At the r2SCAN+rVV10 level, CdAlBSe$_{4}$ (I-4, no. 82) shows a theoretical density of 4.71 g/cc, an energy relative to the most stable decomposition products of 40 meV/atom and a cohesive energy per atom of 3.78 eV atom⁻¹. In the lab, NiCuSb2 (P-3m1) shows a volume of 18.26 Å³/atom (diffraction). At the r²SCAN level, NiCuSb$_{2}$ (Pnnm, no. 58) shows a volume per atom of 18.2 Å³ per atom. At the r²SCAN level, TlOF (P-43m) shows a magnetic moment of 0.00 μB per atom. At the r2SCAN+rVV10 level, CaMgBe$_{4}$As$_{4}$ (P-3m1, no. 164) shows a magnetic moment of 0.00 μB per atom. According to VASP (PBEsol), Al-doped GeO$_{2}$ (10^15.5 cm⁻³) grown at 700 °C with an anion share of 1 has a Fermi level position at 300 K of 0.246 eV and a supersaturation Δμ of -1.62 eV. According to RPBE, the YAgSi(11-21) surface (P-62m, no. 189) has an activation barrier E$_{a}$ for dissociating gaseous NH$_{3}$ on the surface, calculated with the RPBE functional of 0.10 eV, a RPBE activation energy for NH$_{3}$* dissociation of 1.03 eV, a DFT-RPBE transition state energy for dissociative chemisorption of NH$_{3}$ of 0.10 eV, a non-dissociative NH$_{3}$ adsorption energy with the RPBE functional of -0.93 eV and a RPBE energy of NH$_{3}$ fragments coadsorbed on neighboring sites of -0.75 eV. At the VASP (RPBE) level, Pd/Co/Ru(0001) under −0.2% strain at 190 °C shows a minimum exchange energy with the second layer of 0.53 eV, an adsorption energy (ΔE$_{ads}$) for CO of -0.834 eV, an adsorbate–substrate stretch frequency of on-top CO of 383 cm⁻¹ and an atop CO C-O stretch of 2054 cm⁻¹. According to ΔSCF r2SCAN with transition dipole from the orbitals, the singly positively charged ClV defect in cubic SiC at a strain of (+0.5%, −0.5%, +0.5%) has a τ$_{rad}$ of 87.4 ns. According to r²SCAN, TlCu$_{3}$Se$_{2}$ (C2/m, no. 12) has a volume per atom of 19.7 Å³ per atom. According to PBE, EuIr2B2 (I4/mmm) has a formation energy from the elements of -0.60 eV atom⁻¹. At the r²SCAN level, LiAgO (I4/mmm, no. 139) shows a r2SCAN-calculated ε$_{inf}$ of 5.14. At the r²SCAN level, Li4OsH6 (R-3c) shows a magnetic moment of 0.00 μB per atom. According to PBE, PdCdSb (F-43m, no. 216) has a magnetic moment of 0.00 μB per atom. At the r²SCAN level, Ir$_{2}$O$_{3}$ (R-3c, no. 167) shows a shear modulus of 103 GPa and a Young's modulus (Y) of 273 GPa. At the HSE06 level, Ba$_{2}$TeSe (R-3m, no. 166) shows a calculated direct gap E$_{g}$^dir of 2.75 eV. At the r2SCAN solubility by mass action in a pair-diffusion simulation level, silicon with an initial P concentration of 7.5×10²⁰ cm⁻³ in the top 60 nm and 2×10¹⁸ cm⁻³ background B, after 0.0018 s of diffusion at 1250 °C and 0.4 times the interstitial level shows an active doping level at the surface of 30.7 10¹⁹ cm⁻³.